Computed values

NbVW2Ge4Si4 (Pmmm, #47), (1+1) SL by DFT-PBE -> heat of formation -0.2 eV per atom
SnSi2 (I41/amd) by PET-OMat-S (machine-learned potential) -> heat of formation 0.1 eV per atom
CoNiGeSi (Pmn21, #31), (2+2) SL by DFT-PBE -> heat of formation -0.4 eV per atom
CuNiInSb (P21, #4), (2+2) SL by DFT-r2SCAN (remark: doubtful: it includes the strain energy of another functional's geometry) -> heat of formation 0.0 eV per atom
AgCuNiSn (Pm, #6), (2+2) SL by DFT-r2SCAN (remark: doubtful: it includes the strain energy of another functional's geometry) -> heat of formation 0.1 eV per atom
indium(II) selenide, nanosheet by PBE+D3 (remark: doubtful: it includes the strain energy of another functional's geometry) -> heat of formation -0.5 eV per atom
LaGdGe2Sn2 (I-4m2, #119), (1+1) SL by DFT-PBE -> heat of formation -0.5 eV per atom
Ti2Te2P, nanosheet by PET-OMAD-S (machine-learned potential) (remark: doubtful: it includes the strain energy of another functional's geometry) -> heat of formation -1.0 eV per atom
Al3PAsSb (P3m1, #156) by r2SCAN+D3(BJ) (remark: doubtful: it includes the strain energy of another functional's geometry) -> heat of formation -0.4 eV per atom
L10 NiPd, (1+1) SL by PET-OMat-S (machine-learned potential) -> heat of formation 0.0 eV per atom
Pd2Ni2SeSTe2 (P3m1, #156), (1+1) SL by DFT-PBE -> heat of formation -0.2 eV per atom
ScVSiGe (P21, #4), (2+2) SL by DFT-PBE -> heat of formation -0.5 eV per atom
α-moly disilicide by LAK (remark: doubtful: it includes the strain energy of another functional's geometry) -> heat of formation -0.4 eV per atom [expt.: formation enthalpy -131.9 kJ/mol, or -0.4557 eV/atom (298 K)]
Hf4CN (I-4m2, #119) by PET-OMAD-S (machine-learned potential) -> heat of formation -1.0 eV per atom
lithium selenogallate (P-3m1, #164) by PET-OMAD-S+D3(BJ) (machine-learned potential) -> heat of formation -0.8 eV per atom
Ag5CuInSn (Pmm2, #25), (1+1) SL by rSCAN (remark: doubtful: it includes the strain energy of another functional's geometry) -> heat of formation 0.0 eV per atom
GaAlNAs (P3m1) by DFT-PBE -> heat of formation -0.2 eV per atom
rhodium monogermanide (Pnma, #62) by DFT-r2SCAN -> heat of formation -0.6 eV per atom [expt.: formation enthalpy -113.8 kJ/mol (direct synthesis calorimetry)]
BaSrTiRuO6 (P4mm, #99), (1+1) SL by SevenNet-0 (machine-learned potential) -> heat of formation -2.5 eV per atom
TiPtSiGe (Pm, #6), (1+1) SL by optB88-vdW -> heat of formation -0.5 eV per atom
Ga2AlAs3 (P3m1) by LAK (remark: doubtful: it includes the strain energy of another functional's geometry) -> heat of formation -0.5 eV per atom
TiNbRe2 (C2/m, #12) by LAK -> heat of formation -0.3 eV per atom
PdPtTe2Se2 (P3m1, #156), (1+1) SL by DFT (LDA) (remark: doubtful: it includes the strain energy of another functional's geometry) -> heat of formation -0.4 eV per atom
Pd2BiSn (P-6m2, #187) by PET-OMAD-S (machine-learned potential) -> heat of formation -0.4 eV per atom